compound, space group, method, enthalpy of formation [eV per atom], experiment
Zr2NH, P3m1, PBEsol, -1.3, -
triclinic PbGa₂GeS₆, P1, r2SCAN+rVV10, -0.7, -
fergusonite LuTaO₄, C2/c, r2SCAN+rVV10, -3.6, -
tetragonal CaSiO₃, I4/mcm, r2SCAN, -3.1, CaSiO3 (pseudo-wollastonite): formation enthalpy = -1628.4 kJ/mol (298 K)
monoclinic Na₂WO₄, C2/c, PBE0, -2.1, Na2WO4 (Fd-3m): formation enthalpy = -1545 kJ/mol (reaction calorimetry)
hexagonal Zr₅Pb₃As, P6₃/mcm, r2SCAN, -0.7, -
Ba2HgAs2, Ibam, r2SCAN+rVV10, -1.0, -
orthorhombic BiThO₃(IO₃), Pca2₁, r2SCAN+D4, -2.0, -
orthorhombic CaAuAl, Pnma, r2SCAN+rVV10, -0.7, -
rhombohedral In₂Se₂S, R3m, rev-vdW-DF2, -0.5, -
monoclinic LiBi(TeO₃)₂, Pc, r2SCAN, -1.3, -
orthorhombic NbNiB₂, Pnma, r2SCAN, -0.7, -
Cs2CaGeF6, Fm-3m, HSE06, -2.9, -
Ti₂GaC MAX phase, -, PBEsol, -0.8, -
Zn3BeTe4, I-42m, HSE06, -0.6, -
LaAgSb2, Imm2, r2SCAN+rVV10, -0.8, -
tetragonal LiScO₂, I4₁/amd, r2SCAN, -3.3, -
tetragonal Ba₂Ti₃O₈, P4bm, r2SCAN, -3.3, -
hexagonal PrNi₂Pt₃, P6/mmm, r2SCAN, -0.7, -
cubic Ba₄PdHg₃, Im3̄m, r2SCAN+rVV10, -0.5, -
cubic TiAu₂Zn, Fm3̄m, r2SCAN, -0.4, -
CaHfO3, Ima2, HSE06, -3.4, "CaHfO3 (Pnma): formation enthalpy = -433 kcal/mol, or -3.755 eV/atom (298 K)"
tetragonal BaB₂Se₄, I422, r2SCAN, -0.9, -
monoclinic Ca₃CN, C2/m, r2SCAN+rVV10, -0.6, -